First-principles data

In the lab, MgWO4 (P2/c) shows a refractive index of 2.2027 (at 633 nm, greatest principal value, prism coupler). Within RPBE, wolframite-type MgWO4 (P2/c, no. 13) (remark: of the electrons alone, at long wavelengths) is found to have a n of 2.06 and a birefringence magnitude of 0.227. Measurements on ErVO4 (I41/amd) find a C33 of 313 GPa (Brillouin scattering), a C44 of 50.1 GPa (Brillouin scattering) and a C66 of 17.7 GPa (Brillouin scattering). ErVO4 (I41/amd) was studied in RPBE, where its elastic stiffness c33 equals 280 GPa, its elastic stiffness c44 equals 43.2 GPa and its elastic stiffness c66 equals 21.4 GPa.